Simulation summary

With hybrid DFT (HSE06), we obtain for orthorhombic Pd5Ni3 in Cmmm, #65 a calculated band gap of 0.00 eV.

Calculations on TlCrOsO6 in P312 with hybrid DFT (HSE06) yield a calculated band gap of 0.00 eV.

With DFT (r2SCAN), we obtain for tetragonal ZnMnLa2C in P4/mmm, #123 a calculated band gap of 0.00 eV.

Calculations on tetragonal CdAg2SiS4 in I-42m, #121 with hybrid DFT (HSE06) yield a calculated band gap of 2.10 eV. In experiments on CdAg2SiS4 (Pmn21), the band gap is 2.56 eV (powder, diffuse reflectance).

With r2SCAN+U, we obtain for A-site-ordered perovskite Ru4Cu3NdO12 (remark: 4f levels left out) a calculated band gap of 0.00 eV.

Calculations on monoclinic ScTm2Na3Se6 in C2/m, #12 with hybrid DFT (HSE06) (remark: 4f levels left out) yield a calculated band gap of 2.53 eV.

With hybrid DFT (HSE06), we obtain for tetragonal Co2Ba4S4I5 in I4/m, #87 a calculated band gap of 1.65 eV.

Calculations on tetragonal PrCeLi2O2Te2 in P4mm, #99 with hybrid DFT (HSE06) (remark: 4f levels left out) yield a calculated band gap of 2.71 eV.

With hybrid DFT (HSE06), we obtain for trigonal Mg2AgCs3Br9 in P-3m1, #164 a calculated band gap of 0.00 eV.

Calculations on Ba4Ru3NbO12 in R-3m with hybrid DFT (HSE06) yield a calculated band gap of 1.28 eV.

Calculations on monoclinic Au3F8 in P21/c, #14 with hybrid DFT (HSE06) yield a calculated band gap of 2.70 eV.

Calculations on monoclinic C12H18MoN4O4 in Cc, #9 with hybrid DFT (HSE06) yield a calculated band gap of 4.60 eV.

Calculations on monoclinic MnTa2P6O21 in P21/c, #14 with hybrid DFT (HSE06) yield a calculated band gap of 2.91 eV.

With DFT (r2SCAN), we obtain for rhombohedral Pu3Li4AsS8 in R-3m, #166 a calculated band gap of 0.76 eV.

With DFT (r2SCAN), we obtain for LaMg2Zn3 in P6/mmm a calculated band gap of 0.00 eV.

Calculations on Y2AcIn3Te6 in C2/m with r2SCAN+rVV10 yield a calculated band gap of 0.28 eV.

Calculations on monoclinic CaNiS2O8 in C2/m, #12 with hybrid DFT (HSE06) yield a calculated band gap of 5.63 eV.

Calculations on monoclinic P2I2O9 in Cc, #9 with DFT (r2SCAN) yield a calculated band gap of 3.05 eV.

With hybrid DFT (HSE06), we obtain for triclinic CoTiP2O8 in P-1, #2 a calculated band gap of 3.51 eV.

Calculations on C15H10BF2N3O2 in P-1 with hybrid DFT (HSE06) yield a calculated band gap of 2.15 eV.

With r2SCAN+rVV10, we obtain for trigonal C8HF7N2 in P32, #145 a calculated band gap of 3.40 eV.

Calculations on monoclinic MnTeSe4 in P2/m, #10 with r2SCAN+rVV10 yield a calculated band gap of 0.00 eV.

With hybrid DFT (HSE06), we obtain for rhombohedral AmMnLi3N3 in R-3, #148 a calculated band gap of 0.58 eV.

Calculations on CsAgUS3 in Cmcm with hybrid DFT (HSE06) yield a calculated band gap of 2.24 eV.

With hybrid DFT (HSE06), we obtain for monoclinic Ga2LiNaSi4O12 in C2, #5 a calculated band gap of 6.47 eV.

With hybrid DFT (HSE06), we obtain for tetragonal AgPrOSe in P4/nmm, #129 (remark: 4f levels left out) a calculated band gap of 2.08 eV.

Calculations on monoclinic PaSc2Cs3Se6 in C2/m, #12 with hybrid DFT (HSE06) yield a calculated band gap of 0.00 eV.

With hybrid DFT (HSE06), we obtain for monoclinic PaS2Br2 in C2/m, #12 a calculated band gap of 1.86 eV.

With DFT (r2SCAN), we obtain for rhombohedral Pt3Ni2 in R-3m, #166 a calculated band gap of 0.00 eV.

Calculations on C15H14N4O5 in P-1 with hybrid DFT (HSE06) yield a calculated band gap of 3.40 eV.

With r2SCAN+rVV10, we obtain for triclinic SnAg2BaTeSe3 in P1, #1 a calculated band gap of 0.38 eV.

With hybrid DFT (HSE06), we obtain for monoclinic KBeCmF6 in P21/m, #11 a calculated band gap of 7.52 eV.